DFT results

compound & space group & case & observed & functional & remark & volume [Å³/atom] \\
\hline
WVMo2Te8 & P3m1 & - & - & rev-vdW-DF2 & - & 25 \\
rhombohedral PbCd3Te4 & R3m & - & - & PET-MAD-S 1.6 (machine-learned potential) & - & 38 \\
4H-copper & - & - & Cu (Fm-3m): volume 11.50 Å³/atom (diffraction) & EAM (force field) & - & 12 \\
rhombohedral tungsten disulfide & - & (0001)-plane biaxial strain: -1.2% & unstrained WS2 (R3m): volume 17.74 Å³/atom (diffraction) & PBE+D3(BJ) & - & 17 \\
trigonal MgCd2Te3 & P3m1 & uniaxial strain ε = +1.2% along [11-20] & - & PBEsol & - & 34 \\
Pb5SnS4Se2 & P1 & +0.5% biaxial strain in the (001) plane & - & PBEsol & - & 26 \\
tetragonal ordered Zr0.25Ti0.75O2 & P-4m2 & - & - & PET-MAD-S 1.6 (machine-learned potential) & - & 12 \\
tetragonal Ag3Cl2F & I4/mmm & - & - & MS2 & - & 19 \\
rhombohedral BaHfN2 & R3m & (0001)-plane biaxial strain: +2.4% & - & LDA & - & 19 \\
orthorhombic Pd2Au2In3Sn & Amm2 & uniaxial strain ε = +2.4% along [001] & - & PBEsol & - & 20 \\
orthorhombic indium niobate & Cmmm & (001)-plane biaxial strain: +1% & unstrained InNbO4 (P2/c): volume 11.96 Å³/atom (diffraction) & CHGNet 0.3.0 (machine-learned potential) & - & 13 \\
orthorhombic WTiSi2 & Pmc2_1 & uniaxial strain ε = +1% along [001] & - & MACE-MPA-0 (machine-learned potential) & doubtful: it relaxed to a cell whose proportions differ from the given one's by over 8% & 14 \\